Calculated properties

LaYGeI2, two-dimensional structure; PW91+SOC (remark: doubtful: the gap is so narrow that the bands may be inverted); electron effective mass m*: 0.25 m_e
GeS2-II; PBE+D3(BJ); directionally averaged hole effective mass (harmonic mean): 0.571 m_e
Sr2SnZrO6 [P4/mmm]; PBE+U (remark: doubtful); directionally averaged hole effective mass (harmonic mean): 1.396 m_e
ordered WVS1.5Se2.5 [Pm, #6]; PBE; calculated band-gap energy: 0.00 eV
TiB2 [P6/mmm, #191], using the HfB2 cell parameters; PBEsol; mean nearest-neighbour distance: 2.037 angstrom; mean Ti-site bond distance (CN = 12): 2.499 angstrom
CoNi2Cu2 [R3m], -0.75% biaxial strain in the (0001) plane; MACE-MPA-0 (machine-learned potential); E_strained − E_unstrained: 1.518 meV per atom; mean in-plane stress σ_∥ (positive = tensile): -2.932 GPa
HgMgSe2 [P3m1]; WC; volume: 27.6 Å^3/atom
ordered Si0.5Ge2.5N4 [Pm, #6], +1.5% axial strain in the [001] direction; r2SCAN+D3(BJ)-ATM; E_strained − E_unstrained: 2.028 meV per atom; uniaxial normal stress (compression negative): 3.675 GPa
rhombohedral LaAlO3 [R-3c, #167], +0.8% axial strain in the [1-100] direction; LDA; ε_s: 25.2; vs expt.: unstrained LaAlO3 (R-3c): static permittivity = 24 (single crystal, 300 K, at 10 GHz)
CdSnSeTe [Ima2, #46]; PBE; volume: 29.5 Å^3/atom
PtCoPd [P3m1, #156]; EAM (force field); elastic constant C44: 61.69 GPa; polycrystalline Poisson's ratio ν (Hill average): 0.366; longitudinal acoustic velocity (polycrystalline average): 4.768 km/s; speed of sound (shear waves, polycrystal): 2.190 km/s; Debye temperature (elastic): 307.5 K
InGaZnO4 [R3m, #160]; PBE; calculated minimum vertical band gap: 1.361 eV; vs expt.: InGaZnO4 (R-3m): band gap = 3.27 eV (powder, optical gap)
LuTa3O9 [P21/m, #11], (100) in-plane biaxial strain of -2.25%; PBEsol; volume: 11.8 Å^3/atom
MoIr [P-6m2, #187]; PBEsol; density of states N(E) averaged over approximately E_F ± 0.2 eV: 0.761 states/eV per atom; mean Fermi velocity ⟨v_F⟩: 5.892 10⁵ m/s
LuVS4 [I41/amd]; HSE06; calculated band-gap energy: 1.37 eV
high quartz (SiO2); r²SCAN; a-axis length: 5.062 angstrom; length of lattice vector c: 5.545 angstrom; D_calc: 2.433 g/cc; mean nearest-neighbour distance: 1.609 angstrom; shortest Si–neighbor distance in the first coordination shell: 1.609 angstrom; maximum distance from Si to its first-shell neighbors: 1.609 angstrom; vs expt.: a = 4.999, c = 5.457 Å (high quartz), density = 2.53 g/cm³ (β-quartz, high-temperature form)
WMoS3Se [P3m1]; LDA; directionally averaged hole effective mass (harmonic mean): 0.729 m_e
Ni6TaGeSi [P-6, #174], using the Pt6TaGeSi cell parameters; PBEsol; density of states N(E) averaged over approximately E_F ± 0.2 eV: 0.518 states/eV per atom
K2NiF4-type Sr2ZrO4; HSE06@PBE; calculated band-gap energy: 5.13 eV
Ga2PAs [R-3m], on the lattice of Al2PAs; PBEsol; density of states N(E) averaged over approximately E_F ± 0.2 eV: 0.449 states/eV per atom; mean Fermi velocity ⟨v_F⟩: 8.464 10⁵ m/s; orientationally averaged unscreened plasma frequency: 8.046 eV; bare in-plane plasma frequency ω_p,ab: 8.025 eV; c-axis Drude plasma frequency: 8.086 eV; direction-averaged resistivity scaling figure of merit (ρ_0λ): 8.101 10⁻¹⁶ Ω m²
LuGa2AlO6 [Cm], -3% biaxial strain in the (001) plane; PBE; volume: 11.2 Å^3/atom
Mn3SeTe2 [P-3m1, #164]; PBEsol; net magnetization: 2.12 μB per atom
ThCr2Si2-type BaRu2As2 [I4/mmm]; SCAN; density of states N(E) averaged over approximately E_F ± 0.2 eV: 0.336 states/eV per atom
SrC2N2Te2 [C2/c, #15]; GLLB-SC (remark: doubtful); directionally averaged hole effective mass (harmonic mean): 1.355 m_e
NiAs-type MoN, (10-10) in-plane biaxial strain of -0.8%; PBEsol; length of lattice vector c: 5.606 angstrom; D_calc: 9.416 g/cc; mean nearest-neighbour distance: 2.150 angstrom; shortest Mo–neighbor distance in the first coordination shell: 2.150 angstrom; maximum distance from Mo to its first-shell neighbors: 2.153 angstrom; out-of-plane strain ε_⊥ for the (10-10) orientation: 0.594 %; vs expt.: unstrained MoN (hexagonal): density = 9.18 g/cm³ (theoretical (full) density)
GeHf5N8 [I-4, #82], (001) in-plane biaxial strain of -2%; PBE; a-axis length: 7.340 angstrom; length of lattice vector c: 7.715 angstrom; D_calc: 8.606 g/cc; mean nearest-neighbour distance: 1.984 angstrom; shortest N–neighbor distance in the first coordination shell: 1.907 angstrom; maximum distance from N to its first-shell neighbors: 2.089 angstrom
2H-CuAlO2 [P63/mmc]; AM05; calculated minimum vertical band gap: 2.528 eV
Pb2CaI6 [P3m1, #156], (0001) in-plane biaxial strain of +0.75%; r2SCAN+D3(BJ); electron effective mass m*: 0.38 m_e
CrN [I4/mmm], +2% uniaxial strain along [001]; PBEsol; net magnetization: 0.00 μB per atom
Hf2Zr3CN4 [R-3m]; r²SCAN; calculated band-gap energy: 0.00 eV
InAlN2 [P-6m2], at 16 GPa; PBEsol+D3(BJ); calculated band-gap energy: 1.17 eV; vs expt.: Al0.5In0.5N (alloy, wurtzite, P63mc): optical gap = 2.56 eV (film, sputtered on sapphire, degenerate n-type 10^20-10^21 cm-3, Burstein-Moss shifted)
GaAlN2 [P3m1], +1.6% biaxial strain in the (0001) plane, other dimensions held; GLLB-SC; calculated minimum vertical band gap: 3.986 eV